ScAl2N3 in Cmc21 by PET-OMAD-S (machine-learned potential) (remark: doubtful: the cell and its end members may not have kept one structure) → energy relative to the composition-weighted average of AlN and ScN in their P63mc forms 80.64 meV atom⁻¹
zinc-blende SZn, neutral missing S atom, Zn-rich environment, 32 atoms per supercell by DFT-PBEsol → defect formation enthalpy ΔHf 2.12 eV
Cu2Zn in No. 139 by DFT-r2SCAN → electronic density of states near the Fermi level (within about 0.2 eV) 0.282 states/eV per atom
NiSi in No. 59 by DFT-r2SCAN → cell parameter along the c axis 4.671 Å [expt.: c = 4.698 Å (powder XRD, on the paper's own axes)]
CNTa2 in No. 51, O substituting for N, 1 in every 8 substituted by DFT-r2SCAN → unit-cell parameter a 5.781 Å, cell parameter along the b axis 2.994 Å, cell parameter along the c axis 5.191 Å, mean distance between the dopant and its 6 nearest neighbours 2.301 Å, relative variation of the volume per atom -0.037 %
rock-salt CHf, neutral N in an interstitial position, cell size N_atoms = 32 by DFT-PBE → electronic density of states near the Fermi level (within about 0.4 eV) 0.190 states/eV per atom
Si2W, (0001)-oriented film, approximately 9 Å thick, with As on the outermost Si sites by DFT-PBE → electronic density of states near the Fermi level (within about 0.2 eV) 0.628 states/eV per atom
BrCuGaI3 in No. 8 by vdW-DF-cx → formation enthalpy -0.73 eV per atom
(11-20) BrKO3 surface in No. 160, t_film = 11.8 Å by HSEsol → CBM depth below vacuum 2.13 eV
MnFe3 in R-3m, (11-20) surface, 3.6 Å film by DFT-PBEsol (remark: doubtful) → electronic density of states near the Fermi level (within about 0.2 eV) 2.358 states/eV per atom
HfTaTe4 in P-3m1, neutral Ta vacancy, 24-atom cell by DFT (LDA) → electronic density of states near the Fermi level (within about 0.4 eV) 0.456 states/eV per atom
Au by r2SCAN+D3(BJ) → electronic density of states near the Fermi level (within about 0.2 eV) 0.271 states/eV per atom, average band velocity magnitude at EF 14.22 10⁵ m/s
CaCu5 in P6/mmm by DFT-PBEsol → unit-cell parameter a 5.008 Å, cell parameter along the c axis 4.015 Å [expt.: a = 5.092, c = 4.086 Å (CaCu5 type, at 83.1 at.% Cu)]
epsilon-Ti2N in P42/mnm, (001) surface, 4.6 Å film by DFT-PBEsol (remark: doubtful: it includes the strain energy of another functional's geometry) → surface energy 3.00 J/m^2
MoS3TeW in No. 31, atomically thin sheet, 1 monolayer by vdW-DF2 (remark: doubtful) → ionization potential 6.27 eV
CoNiGeSi in Pmc21, (010) surface, 5.9 Å film by DFT-PBEsol → electronic density of states near the Fermi level (within about 0.2 eV) 0.541 states/eV per atom